DFT results

Task: estimate the r²SCAN+D3(BJ) result for ZnHgCdMgTe₄ (Pm).
Answer: m_h* (harmonic average over directions) 0.231 m₀ and excess enthalpy over a mechanical mixture of Pmm2 MgCd₂ZnTe₄ and Pmm2 MgHg₂ZnTe₄ 0.438 meV/atom

Q: What does DFT-PBEsol give for chalcopyrite CdSiAs₂ (I4̄2d)?
A: The volume per atom is 23.7 Å³/atom.

Q: What does DFT-PBEsol give for VTaHfC₂ (C2) (remark: doubtful: it relaxed to a cell whose proportions differ from the given one's by over 8%)?
A: The electronic DOS in a window of about ±0.4 eV centered on the Fermi energy is 0.362 states/eV per atom, the highest Γ-point phonon frequency of the simulation cell is 829.2 1/cm and the excess enthalpy over a mechanical mixture of Immm HfV₂C₂ and Immm HfTa₂C₂ is 38.31 meV/atom.

Task: estimate the DFT-HSE06 result for BaSe₂ (C2/c).
Answer: calculated minimum direct energy gap 1.752 eV

Task: estimate the DFT-PBEsol result for HfAu4Al (Cmmm).
Answer: electronic DOS in a window of about ±0.2 eV centered on the Fermi energy 0.151 states/eV per atom, G_Hill 49.40 GPa, isotropic Young's modulus in the Voigt–Reuss–Hill (VRH) scheme 135.0 GPa, free-carrier plasma energy averaged over all directions 4.188 eV, direction-averaged ρλ 27.49 10⁻¹⁶ Ω m² and Voigt-Reuss-Hill Poisson ratio ν_VRH 0.367

Task: estimate the DFT-r2SCAN result for Ru₄GeSi (P4/mmm) (remark: without LO-TO splitting).
Answer: highest optical phonon frequency at Γ 396 1/cm

Task: estimate the DFT-r2SCAN result for Pd₈CuCo (Cmmm) (at 3 GPa).
Answer: magnetic moment 0.46 μB per atom

Task: estimate the DFT-r2SCAN result for TiHfGe₂O₈ (Pmmm).
Answer: E_form -2.61 eV atom⁻¹

Task: estimate the DFT-HSE06 result for Li₂KF₃ (Immm).
Answer: E_form -2.96 eV atom⁻¹

Task: estimate the r²SCAN+D3(BJ) result for PtTiS₂Se₂ (P3̄m1) (at 4.5 GPa).
Answer: lowest zone-center optical phonon frequency (negative if imaginary) 50.61 1/cm

Q: What does vdW-DF-C09 give for PbZnAsSb (Cc)?
A: The volume per atom is 29.7 Å³/atom.

Task: estimate the DFT (LDA) result for zinc blende BeSe (F4̄3m) (remark: without LO-TO splitting).
Answer: highest optical phonon frequency at Γ 522 1/cm
As measured, BeSe (F-43m) has a highest zone-centre phonon of 501 cm⁻¹ (film, Raman scattering).